DFT results

GGA-PBEsol predicts that CdAl2S4 (space group Fd-3m) (on the lattice of ZnAl2S4) has a directionally averaged hole effective mass (harmonic mean) of 0.589 m₀.
MACE-MPA-0 (machine-learned potential) gives TiRuAl intermetallic (space group I4mm) a bulk modulus B of 148 GPa.
MACE-MPA-0 (machine-learned potential) predicts that WNb$_{3}$ intermetallic (space group P4/mmm) has a Hill-averaged shear modulus G$_{H}$ of 28.69 GPa, a polycrystalline Young's modulus (Hill) of 82.24 GPa, a C$_{11}$ of 347.2 GPa, a C$_{12}$ of 147.5 GPa, a C$_{13}$ of 136.4 GPa and a C$_{33}$ of 317.2 GPa.
PET-OMAD-S (machine-learned potential) predicts that rocksalt calcium sulphide (under an applied pressure of 3 GPa) has an orientation-averaged phonon thermal conductivity at 300 K of 32.96 W/mK and an isotropic average of the lattice thermal conductivity tensor at 300 K in the absence of isotopic disorder of 35.04 W/mK.
GGA-PBEsol predicts that CuAl6 (space group R-3) has a volume per atom of 15.4 Å³ per atom.
GGA-PBEsol gives RhNaRb2F6 (space group #225) (constrained to the K2NaRhF6 lattice) (remark: doubtful) a directionally averaged hole effective mass (harmonic mean) of 6.444 m₀.
r²SCAN gives cadmium zinc sulfide (CdZnS$_{2}$) (space group P$\bar{4}$m2) an average electron effective mass of 0.17 m₀.
PBE+SOC gives Zr3Al (space group Pm-3m) (at 6 GPa) a near-Fermi-level density of states (DOS, window half-width ≈ 0.2 eV) of 0.678 states/eV per atom and an average band velocity magnitude at E$_{F}$ of 3.656 10⁵ m/s.
GGA-PBEsol gives lead molybdenum tungsten oxide (Pb$_{2}$MoWO$_{8}$) (space group I$\bar{4}$) a directionally averaged hole effective mass (harmonic mean) of 1.358 m₀, a Hill-averaged shear modulus G$_{H}$ of 26.06 GPa, a polycrystalline Young's modulus (Hill) of 70.02 GPa, a maximum zone-centre phonon frequency ω$_{max}$ of the modelled cell of 895.9 cm^-1, a PbWO$_{4}$–PbMoO$_{4}$ mixing energy (I41/a endmembers as reference) of 0.192 meV/atom and a ν (Hill average) of 0.344.
GGA-PBEsol predicts that SiSn (space group Imm2) has a volume per atom of 28.3 Å³ per atom.
As measured, LiCl (Fm-3m) has a volume of 17.00 Å³/atom (diffraction). PBE+D3 predicts that rocksalt lithium chloride (space group Fm$\bar{3}$m) has a volume per atom of 16.7 Å³ per atom.
GGA-PBE gives RbW$_{3}$ intermetallic (space group Fm$\bar{3}$m) a volume per atom of 18.4 Å³ per atom.
PET-OMAD-S (machine-learned potential) predicts that AgPb$_{3}$ intermetallic (space group Pm$\bar{3}$m) has a formation energy from the elements of 0.12 eV atom⁻¹.
AM05 predicts that B2 CaCd has a near-Fermi-level density of states (DOS, window half-width ≈ 0.2 eV) of 0.620 states/eV per atom and an average band velocity magnitude at E$_{F}$ of 7.256 10⁵ m/s.
Experiment gives SiC (F-43m) a hole mass of 0.45 m_e (3C). mBJ gives β-silicon carbide a directionally averaged hole effective mass (harmonic mean) of 0.509 m₀.
PET-OMAD-S (machine-learned potential) gives gallium aluminum nitride (GaAlN$_{2}$) (space group P3m1) (+1% (0001) biaxial strain) an orientation-averaged phonon thermal conductivity at 300 K of 151.5 W/mK, a lattice contribution to the thermal conductivity normal to the c axis at 300 K of 173.2 W/mK, a c-axis phonon thermal conductivity κ$_{ph}$ at T = 300 K of 108.2 W/mK and an isotropic average of the lattice thermal conductivity tensor at 300 K in the absence of isotopic disorder of 161.0 W/mK.
r²SCAN gives WMo$_{2}$ intermetallic (space group P$\bar{3}$m1) an intrinsic resistivity at 300 K of 5.5 micro-ohm cm.
DFT-LDA predicts that PtAg (space group P4/mmm) has a near-Fermi-level density of states (DOS, window half-width ≈ 0.2 eV) of 0.674 states/eV per atom, an average band velocity magnitude at E$_{F}$ of 5.510 10⁵ m/s, a direction-averaged ω$_{p}$ of 7.051 eV, an unscreened plasma energy in the basal plane of 7.745 eV, an intraband plasma frequency ω$_{p}$ (E ∥ c) of 5.401 eV and a ρ × λ (directional average) of 8.014 10⁻¹⁶ Ω m².
PW91 gives TiMoN (space group P3m1) (on the lattice of TiMoC) a computed band gap E$_{g}$ of 0.00 eV.
As measured, TiH2 (I4/mmm) has a bulk modulus of 142 GPa (powder, synchrotron X-ray diffraction to 90 GPa). GGA-PBEsol predicts that epsilon-TiH2 (space group I4/mmm) has a bulk modulus B of 151 GPa.
GGA-PBEsol predicts that B1 table salt (under an applied pressure of 2 GPa) has an average electron effective mass of 0.38 m₀.
PET-OMAD-S (machine-learned potential) predicts that TiNi2Sn (space group Fm-3m) (at 8 GPa) (remark: without LO-TO splitting) has a highest phonon wavenumber at q = 0 (without LO–TO splitting) of 232 cm^-1.
PET-OMAD-S (machine-learned potential) predicts that ZrSiC2 (space group P3m1) has a volume per atom of 13.2 Å³ per atom.
When LaNi2P2 (I4/mmm) is measured, the volume is 15.47 Å³/atom (diffraction). GGA-PBEsol gives lanthanum nickel phosphide (LaNi$_{2}$P$_{2}$) (space group I4/mmm) a volume per atom of 14.9 Å³ per atom.
When unstrained BN (cubic (borazon), F-43m) is measured, the density is 3.45 g/cm³ (single crystal). GGA-PBEsol predicts that cubic boron nitride (-1.5% (001) biaxial strain) has a density of 3.594 g/cm3, a mean NN distance of 1.550 Å, a shortest B–X distance (X in the first shell) of 1.550 Å, a distance from boron to the furthest atom in its first coordination sphere of 1.550 Å and a (001) out-of-plane strain of 0.684 %.
GGA-PBEsol gives Pt$_{7}$Cu intermetallic (space group Fm$\bar{3}$m) a formation energy from the elements of -0.07 eV atom⁻¹.
Experimentally, In3AlP4 (alloy, P63mc) has a band gap of 2.05 eV (nanostructure, 300 K, cathodoluminescence). HSE gives indium aluminum phosphide (In$_{3}$AlP$_{4}$) (space group P3m1) (at the lattice parameters of Ga$_{3}$AlP$_{4}$) a computed smallest valence-to-conduction band gap at the same k-point of 2.524 eV.
GGA-PBEsol predicts that palladium(II) selenide (PdSe) (space group P4$_{2}$/mmc) (remark: without LO-TO splitting) has a highest phonon wavenumber at q = 0 (without LO–TO splitting) of 276 cm^-1.
GGA-PBEsol predicts that zirconium titanium carbide (ZrTi$_{2}$C$_{3}$) (space group I4/mmm) (remark: doubtful) has a direction-averaged ω$_{p}$ of 2.886 eV and an unscreened plasma energy in the basal plane of 2.826 eV.
GGA-PBEsol gives GaAlP2 (space group P-4m2) (+1% biaxial strain in the (001) plane) a directionally averaged hole effective mass (harmonic mean) of 0.296 m₀, a Hill-averaged shear modulus G$_{H}$ of 48.88 GPa, a polycrystalline Young's modulus (Hill) of 122.5 GPa, a C$_{11}$ of 155.9 GPa and a C$_{12}$ of 32.10 GPa.
GGA-PBE predicts that molybdenum zirconium titanium nitride (Mo$_{2}$ZrTiN$_{4}$) (space group P4mm) has a near-Fermi-level density of states (DOS, window half-width ≈ 0.2 eV) of 0.634 states/eV per atom.
As measured, Li (Fm-3m) has a volume of 21.35 Å³/atom (diffraction). GGA-PBEsol gives lithium metal (Li) (space group Fm$\bar{3}$m) a volume per atom of 20.2 Å³ per atom.